Calculated properties

Within DFT-PBE, ZnMn2Se4 (Fd-3m) is found to have a volume of 21.8 Å³ per atom.

SbGaB2N4 (Amm2) (using the AlGaB2N4 cell parameters) was studied in DFT-PBEsol, where its mean distance to the nearest neighbour equals 1.643 Å and its mean distance from the Sb site to its 4 nearest neighbours equals 2.043 Å.

W3CoSi8 (Immm) was studied in PET-OMat-S (machine-learned potential), where its formation energy equals -0.22 eV per atom.

cubic AlN (F-43m) was studied in DFT (r2SCAN), where its shear modulus (Hill average) equals 134.0 GPa, its Young's modulus (Hill average) equals 332.1 GPa, its elastic constant C11 equals 311.3 GPa, its elastic constant C12 equals 163.2 GPa and its elastic constant C44 equals 199.1 GPa. In the lab, AlN (P63mc) shows a shear modulus of 131 GPa and a Young's modulus of 340 GPa.

trigonal Cs3Sb2Cl9 (P321) (under biaxial strain of -0.75% in the (11-20) plane) was studied in PBE0@PBE, where its computed smallest direct gap equals 3.836 eV. When unstrained Cs3Sb2Cl9 (orthorhombic beta phase, Pnma) is measured, the optical gap is 2.86 eV (UV-vis absorption).

Within optB88-vdW, Hf2Si3C5 (R3m) is found to have a density of states within about 0.2 eV of the Fermi level of 0.260 states/eV per atom.

Within HSE06@PBE, MgZnGe2O6 (R3) (under uniaxial strain of -0.8% in the [0001] direction) is found to have a computed band gap of 4.83 eV.

Ti3ZrN4 (C2/m) was studied in DFT (r2SCAN), where its mean distance from the Ti site to its 6 nearest neighbours equals 2.152 Å.

LaHg2 (P6/mmm) was studied in DFT-PBEsol, where its resistivity times mean free path, ρλ (along c) equals 7.658 10⁻¹⁶ Ω m².

Within DFT-PBE, ScInGaN3 (P3m1) (-2.4% biaxial strain in the (10-10) plane) (remark: doubtful) is found to have a hole mass (harmonic mean over directions) of 0.666 m_e.

Within PET-OMat-S (machine-learned potential), NbSi2C2Sn (P3m1) is found to have a formation energy of 0.37 eV per atom.

rutile SnO2 was studied in HSEsol, where its computed smallest direct gap equals 2.760 eV. Experimentally, it has a band gap of 3.6 eV (n-type).

YInGa2O6 (Cm) was studied in GW (G0W0@PBE), where its computed band gap equals 3.30 eV.

Within SCAN, MgCuSn (F-43m) is found to have a density of states within about 0.2 eV of the Fermi level of 0.328 states/eV per atom and a mean Fermi velocity of 10.28 10⁵ m/s.

Within PET-OMat-S (machine-learned potential), IrCuAl4 (I422) is found to have a lowest optical phonon at the zone centre (negative if imaginary) of 114.3 cm⁻¹.

Li3InAs2Mo2O14 (P-1) was studied in DFT (r2SCAN), where its volume equals 12.0 Å³ per atom.

PbSnO2Se (P4/mmm) was studied in PET-OMat-S (machine-learned potential), where its lowest optical phonon at the zone centre (negative if imaginary) equals -137.2 cm⁻¹.

Within DFT-PBE, TcO2 (P21/c) is found to have a formation energy of -1.44 eV per atom. Measurements on it find a formation enthalpy of -434.3 kJ/mol (298 K).

Within DFT-PBE, PbTiO3 (Amm2) is found to have a longest distance from Pb to its first shell of neighbours of 2.614 Å.

KNaSe (P4/nmm) (using the NaAgSe cell parameters) was studied in LDA (VWN), where its hole mass (harmonic mean over directions) equals 1.607 m_e.

Within r2SCAN+D3(BJ), HfTaSi2O8 (C2/m) (under biaxial strain of -2.25% in the (100) plane) (remark: doubtful) is found to have a density of states within about 0.4 eV of the Fermi level of 0.076 states/eV per atom.

rhombohedral perovskite LaMnO3 (ferromagnetic configuration) was studied in DFT-PBEsol, where its magnetic moment equals 0.74 μB per atom.

Within DFT (LDA), AuCu3-type LaPd3 is found to have a volume of 17.4 Å³ per atom. Experimentally, LaPd3 (Pm-3m) has a volume of 18.98 Å³/atom (diffraction).

In2Ga2AlP5 (R3m) was studied in DFT (LDA) (remark: doubtful: it includes the strain energy of another functional's geometry), where its formation energy equals -0.33 eV per atom.